Within HSE06, K3NiO2 (P42/mnm) (-1% equibiaxial strain in (110)) is found to have a largest on-site spin moment of 0.932 Bohr magnetons.

Within HSE06, hexagonal Gd2O3 (P-3m1) (+1.8% shear strain between [11-20] and [1-100]) is found to have a largest on-site spin moment of 6.844 Bohr magnetons.

Pd3Co2 (Cmmm) (all spins aligned parallel) was studied in LDA, where its largest on-site spin moment equals 1.859 Bohr magnetons.

Within r²SCAN, La2NiSnO6 (P4/mmm) (at 3 GPa) is found to have a largest on-site spin moment of 1.671 Bohr magnetons.

Within HSE06, U3O8 (Cmmm) (started as Cmmm) is found to have a largest on-site spin moment of 0.837 Bohr magnetons.

Cs2FeF5 (P4/mmm) was studied in MS1, where its largest on-site spin moment equals 4.233 Bohr magnetons.

MnIn2S2Se2 (C2) (uud state) was studied in HSE06, where its largest on-site spin moment equals 4.422 Bohr magnetons and its energy relative to the ferromagnetically initialized state equals -2.578 meV per Mn atom.

Within HISS, Ti2ZrMoSe8 (C2/m) (+3% biaxial strain in the (100) plane) is found to have a largest on-site spin moment of 1.988 Bohr magnetons.

Within LDA, CsRbMgCrH6 (P3m1) (FM ordering) is found to have a largest on-site spin moment of 1.764 Bohr magnetons.

CdMnSSe (Pmm2) (FM ordering) was studied in PBEsol+U+SOC, where its largest on-site spin moment equals 4.555 Bohr magnetons and its maximum on-site orbital magnetic moment (absolute value) equals 0.004 Bohr magnetons.

Within PBEsol, NaMoIn2F6 (Fm-3m) is found to have a largest on-site spin moment of 2.417 Bohr magnetons.

Within HSEsol, SmSF (P4/nmm) (at p = 16 GPa) is found to have a largest on-site spin moment of 4.923 Bohr magnetons.

BaPrAlO4 (Cmcm) was studied in N12, where its largest on-site spin moment equals 1.930 Bohr magnetons and its relative energy E_rel (reference: I4mm ordering) equals 28.10 meV/atom.

Within PBEsol, Sr2MnWO6 (P21/c) (remark: not the ground state) is found to have a largest on-site spin moment of 4.119 Bohr magnetons. Experiment gives it an ordered moment of 4.54 μB (for Mn, 2.4 K, neutron powder diffraction).

Within PBEsol, Li2MnCl4 (I-42m) (120° spiral spin structure) is found to have a largest on-site spin moment of 4.332 Bohr magnetons and an energy relative to the ferromagnetically initialized state of -1.272 meV per Mn atom.

Within HSE06, Mg2MnCl6 (C2/m) (alternating spin-up and spin-down (001) planes) is found to have a largest on-site spin moment of 4.568 Bohr magnetons.

Within PBEsol, AlVNb2O8 (Cm) (alternating spin-up and spin-down (110) planes) is found to have a largest on-site spin moment of 1.559 Bohr magnetons and an energy difference E − EFM (reference initialized as FM) of 33.03 meV per V atom.

CoGa2SSe3 (P1) was studied in TASK (remark: not the ground state), where its largest on-site spin moment equals 2.476 Bohr magnetons.

C16H28CuN2O2 (C2/c) was studied in mBEEF, where its largest on-site spin moment equals 0.627 Bohr magnetons.

Within r²SCAN, GdYO4 (Cm) (in the LuYO4 lattice) is found to have a largest on-site spin moment of 6.748 Bohr magnetons.

Within HISS, Cu2MnTiS4 (Fmm2) is found to have a largest on-site spin moment of 4.515 Bohr magnetons.

Within r²SCAN, ErZr2Ga4 (I4/mmm) is found to have a largest on-site spin moment of 2.876 Bohr magnetons.

LaGdO3 (P2/c) was studied in HSE06, where its largest on-site spin moment equals 6.920 Bohr magnetons.

Within LDA+U, CaCo3SiGe3O12 (R-3) is found to have a largest on-site spin moment of 2.706 Bohr magnetons.

Within HSE06, melilite-type Ba2CuGe2O7 is found to have a largest on-site spin moment of 0.770 Bohr magnetons.

SrCrO2 (P4/mmm) (-1% biaxial strain in the (100) plane) was studied in vdW-DF2, where its largest on-site spin moment equals 3.091 Bohr magnetons.

CsCrAs2S7 (C2) was studied in LDA+U (remark: not the ground state), where its largest on-site spin moment equals 3.120 Bohr magnetons.

Within HSE06, NbMnFeGa (P-43m) is found to have a largest on-site spin moment of 3.817 Bohr magnetons.

TiCoGe (P-62m) (at p = 10 GPa) was studied in PBEsol+SOC (remark: doubtful: the result may owe much to the strain of another method's geometry), where its largest on-site spin moment equals 0.213 Bohr magnetons.

Within r²SCAN, Mo2VSe2Te4 (P3m1) is found to have a largest on-site spin moment of 1.276 Bohr magnetons.

CuOF (C2/m) (in the AgOF lattice) was studied in BEEF-vdW, where its largest on-site spin moment equals 0.507 Bohr magnetons.

U4Te3O4 (I4/mmm) (uniaxial strain ∥ [001]: +4.5%, transverse dimensions constant) was studied in optPBE-vdW, where its largest on-site spin moment equals 2.483 Bohr magnetons.